Computed values

At the HSE06 level, alpha-Ti shows an atomic volume of 17.2 A^3/atom. When it is measured, the volume is 17.66 Å³/atom (diffraction). At the r²SCAN+SOC level, Al2AuNb (#123) (under biaxial strain of +1% in the (100) plane) shows an atomic volume of 16.2 A^3/atom. According to r²SCAN+rVV10, Cu3AgRu2 (#38) has an atomic volume of 13.2 A^3/atom. According to SevenNet-0+D3(BJ) (machine-learned potential), YSc3Al2N6 (P2/m) has an atomic volume of 11.0 A^3/atom.